Within LDA, orthorhombic Cu2 K1 La1 Sb2 (space group Pnnm, #58) is found to have a density of 6.29 g cm⁻³ and a DOS at EF of 0.065 per eV per atom.
Within r²SCAN+rVV10, rhombohedral Co1 Ta1 Te1 (space group R-3m, #166) is found to have a density of 9.50 g cm⁻³ and an energy of cohesion of 5.58 eV per atom.
Within r²SCAN+rVV10, tetragonal Ba1 Cu3 Ge3 Mn1 (space group P4/nmm, #129) is found to have a maximum local moment m_max of 4.00 Bohr magnetons, a μ0M of 0.00 T, a magnitude of the spin polarisation of the Fermi-level density of states of 0.0 % and an energetic preference for ferromagnetism over the lowest-lying alternative ordering of -48 meV per magnetic atom.
orthorhombic Ba1 Ni2 P4 (space group Cmce, #64) was studied in r2SCAN, where its calculated E_gap equals 0.00 eV.
cubic Nb1 Ti1 (space group Pm-3m, #221) was studied in PBE, where its V/N equals 17.4 A^3/atom.
cubic Ba1 H6 Ir1 Rb1 (space group F-43m, #216) was studied in r²SCAN with spin-orbit coupling, where its r²SCAN valence-band split-off gap Δso equals 0.585 eV, its r²SCAN spin-splitting energy ΔE at the VBM equals 0.000 meV, its Rashba parameter at the VBM (r2SCAN) equals 0.00 eV Å, its CB-edge spin splitting Δc from r2SCAN equals 6 meV and its αR (CBM, r2SCAN) equals 0.13 eV Å.
Within PBE, orthorhombic Ni1 Sc6 Si3 (space group Amm2, #38) is found to have a calculated E_gap of 0.00 eV.
Within PBE, Cs4CdNi3F12 (space group R-3m) is found to have a V/N of 17.6 A^3/atom. Experimentally, Cs4CdNi3F12 (R-3m) has a volume of 16.70 Å³/atom (diffraction).